| Compound | Space group | System | Method | Remark | Result | measured |
|---|---|---|---|---|---|---|
| In4P3Sb | Pmm2 | - | HSE06 hybrid DFT | - | E_f -0.27 eV per atom | - |
| delafossite InCuO2 | - | +1% [0001] uniaxial strain | r2SCAN meta-GGA | without LO-TO splitting | ω_max(Γ) 658 1/cm | unstrained InCuO2 (3-layer polytype, R-3m): highest zone-centre phonon = 678 cm⁻¹ (powder, Raman) |
| Na2SrSiO4 | I-42m | - | HISS | - | conduction-band effective mass 0.46 m_e | - |
| monoclinic CdLi2I4 | C2/m | - | r2SCAN meta-GGA | doubtful | hole effective mass (harmonic mean over directions) 1.293 m_e | - |
| orthorhombic NiSrSi3 | Fmm2 | - | TM | - | DOS within ~0.4 eV of EF 0.312 states/eV per atom | - |
| orthorhombic Zn3MgSTe3 | Amm2 | - | r2SCAN meta-GGA | - | unit-cell parameter a 4.261 Å; b-axis length 8.529 Å; cell parameter along the c axis 12.07 Å; theoretical density 4.811 g cm⁻³; average nearest-neighbor distance ⟨dNN⟩ 2.549 Å | - |
| D022 Pt3V | I4/mmm | +1.5% [110] uniaxial strain | SOGGA11 | - | V/N 14.8 Å³ per atom | unstrained Pt3V (I4/mmm): volume = 14.58 Å³/atom (diffraction) |
| rhombohedral InS | R3m | - | HSE06+D3(BJ) | - | calculated VBM–CBM gap 1.70 eV | InS (β, orthorhombic, Pnnm): band gap = 2.07 eV (indirect) |
| BeZn2S3 | Imm2 | at 9 GPa | HSE06+BSE | - | refractive index at 589 nm including excitonic effects 2.610 | - |
| orthorhombic LiAgK2TeSe | I212121 | - | DFT-LDA | doubtful | hole effective mass (harmonic mean over directions) 0.403 m_e | - |
| monoclinic Ca4SOF4 | C2/m | - | r2SCAN meta-GGA | - | lowest optical-branch frequency at the BZ center (negative for an imaginary mode) 49.08 1/cm; mean clamped-ion dielectric constant 2.966; mean long-wavelength refractive index 1.722 | - |
| orthorhombic Al2Se2Te | Immm | - | HSE06 hybrid DFT | - | lowest optical-branch frequency at the BZ center (negative for an imaginary mode) 29.49 1/cm | - |
| trigonal Y4Sb2S3 | P-3m1 | - | r²SCAN+D3(BJ) | without LO-TO splitting | ω_max(Γ) 265 1/cm | - |
| orthorhombic ZrY2P3 | Fmmm | - | MS-B86bl | - | DOS within ~0.4 eV of EF 0.266 states/eV per atom | - |
| hexagonal Pd3ZrSi2 | P6/mmm | - | HISS | - | DOS within ~0.2 eV of EF 0.729 states/eV per atom | - |
| Sc4AsSb2Bi | P2/m | -3.6% biaxial strain in the (001) plane, other dimensions held | r2SCAN meta-GGA | - | lowest optical-branch frequency at the BZ center (negative for an imaginary mode) 73.48 1/cm | - |
| monoclinic NbLuSe4 | C2/c | - | r2SCAN meta-GGA | - | V/N 24.2 Å³ per atom | - |
| BaMg2Bi2O8 | R-3 | - | r²SCAN+D3(BJ)-ATM | - | E_f -1.82 eV per atom | - |
| tetragonal SiTe2 | I-42d | - | DFT-LDA | doubtful: it relaxed to a cell whose proportions differ from the given one's by over 8% | V/N 30.8 Å³ per atom | - |
| Sc4AlGa3 | Cm | - | PET-OMat-S (machine-learned potential) | - | E_f -0.54 eV per atom | - |
| LiLuPdSn | F-43m | - | HSE06 hybrid DFT | - | theoretical density 9.259 g cm⁻³; average nearest-neighbor distance ⟨dNN⟩ 2.873 Å; unit-cell parameter a 6.634 Å; ⟨d⟩ from the Pd site to its 8 NNs 2.873 Å | - |
| In3GaSe2S2 | R3m | -1.5% uniaxial strain along [11-20] | r²SCAN+D3(BJ) | - | mean transverse strain ε_trans 0.397 % | - |
| trigonal AlIn2Sb3 | P3m1 | - | HSE06 hybrid DFT | - | calculated VBM–CBM gap 0.79 eV | - |
| AlLaZnIn2 | I4mm | - | DFT (PBEsol) | - | E_f -0.39 eV per atom | - |